First-principles data

According to PET-OMat-S (machine-learned potential), HfCo5 in Cmmm has a cell volume per atom of 12.2 Å^3/atom.
Experimentally, unstrained InTe (Fm-3m) has a volume of 29.22 Å³/atom (diffraction). According to r²SCAN, InTe in Fm-3m (-1% uniaxial strain along [110]) has a cell volume per atom of 30.2 Å^3/atom.
At the GGA-PBEsol level, TaWIr6 in P-6m2 (+1% biaxial strain in the (0001) plane) shows a cell volume per atom of 14.7 Å^3/atom.
When KNbO3 (P4mm) at ambient pressure is measured, the volume is 12.98 Å³/atom (diffraction). According to HSE06, KNbO3 in Pm-3m (at 16 GPa) has a cell volume per atom of 11.8 Å^3/atom.
Experimentally, AuCl3 (P21/c) has a volume of 26.81 Å³/atom (diffraction). At the r²SCAN+D3(BJ) level, AuCl3 in P21/c shows a cell volume per atom of 25.9 Å^3/atom.
According to HSE06, HfPtO4 in I41md has a cell volume per atom of 11.6 Å^3/atom.
At the SOGGA level, MnTiF6 in Fm-3m shows a cell volume per atom of 15.4 Å^3/atom.
According to PET-OMat-S (machine-learned potential), Sn5Se4Te in Immm has a cell volume per atom of 28.8 Å^3/atom.
According to rVV10, MgZnPt6 in Fm-3m (-0.8% biaxial strain in the (111) plane) has a cell volume per atom of 15.6 Å^3/atom.
At the r²SCAN level, Mn2CuIn in F-43m shows a cell volume per atom of 15.5 Å^3/atom.
According to GGA-PBEsol, LaIrGe3 in I4mm has a cell volume per atom of 19.6 Å^3/atom.
At the HSE06 level, Ca2RuCoSn4 in Amm2 (+0.5% biaxial strain in the (001) plane) shows a cell volume per atom of 21.6 Å^3/atom.